Compound, Space group, System, Functional, Remark, Result, lab value
BaFe4O7, P63/m, "+2.25% uniaxial strain along [1-100], other dimensions held", PBEsol, not the ground state, calculated band gap 0.00 eV, -
tetragonal intermetallic Cu3CoPtNi, P4mm, -, EAM (force field), doubtful: it relaxed to a cell whose proportions differ from the given one's by over 8%, bulk modulus 156 GPa, -
C6Br6, P21/c, -0.75% biaxial strain in the (100) plane, N12, -, mean electron mass 0.66 electron masses, -
monoclinic potassium nickel palladium telluride K4NiPdTe4, C2/m, -, HSE06, -, calculated smallest direct gap 1.938 eV, -
SrB2S4, R-3, +1% biaxial strain in the (0001) plane, HSE06, -, "calculated smallest direct gap 4.028 eV; hole mass (harmonic mean over directions) 1.917 m_e; energy relative to the unstrained cell 1.303 meV/atom; mean in-plane stress, positive in tension 0.936 GPa", -
rhombohedral Bi2Te3, R-3m, +2.4% axial strain in the [0001] direction, HISS, -, mean electron mass 0.13 electron masses, "unstrained Bi2Te3 (tetradymite, R-3m): electron mass 0.58 m_e (density-of-states)"
orthorhombic B3Bi3InP, Pmm2, -, HSE06, -, density of states within about 0.2 eV of the Fermi level 0.139 states/eV per atom, -
MoVSeTe3, P3m1, -, LDA, -, density of states within about 0.4 eV of the Fermi level 0.401 states/eV per atom; spin polarisation near the Fermi level -17.17 %; largest spin moment on one atom 0.888 μB, -
HgCr2O4, I41/amd, -2% biaxial strain in the (100) plane, LDA, -, calculated smallest direct gap 0.498 eV, -
hexagonal rubidium silver copper telluride Rb2AgCuTe2, P-6m2, -, PBEsol, -, mean electron mass 0.07 electron masses, -
cubic potassium tantalum chloride K2TaCl6, Fm-3m, "(110) biaxial strain, ε∥ = +1%, ε⊥ = 0", SevenNet-l3i5 (machine-learned potential), -, "energy relative to the unstrained cell 0.471 meV/atom; mean in-plane stress, positive in tension 0.249 GPa", -
rhombohedral intermetallic Ru3IrCo3, R3m, -, r2SCAN, -, density of states within about 0.2 eV of the Fermi level 0.999 states/eV per atom; spin polarisation near the Fermi level -15.28 %; largest spin moment on one atom 2.050 μB, -
BaBiSe3, P-1, -, MACE-MPA-0 (machine-learned potential), -, volume 32.9 Å³ per atom, BaBiSe3 (P212121): volume 30.14 Å³/atom (diffraction)
rhombohedral strontium manganese oxide SrMnO3, R-3c, magnetic ordering: ferromagnetic, r2SCAN, -, largest spin moment on one atom 2.629 μB, "SrMnO3 (Pm-3m): ordered moment 2.6 μB (for Mn, 77 K, neutron diffraction)"
rhombohedral CNTiZr, R3m, -, LDA, -, density of states within about 0.2 eV of the Fermi level 0.314 states/eV per atom; mean Fermi velocity 6.378 10⁵ m/s, -
monoclinic cesium hafnium oxide Cs2HfO3, P2_1/c, -, r2SCAN, -, shortest distance from Hf to another atom 1.897 Å, -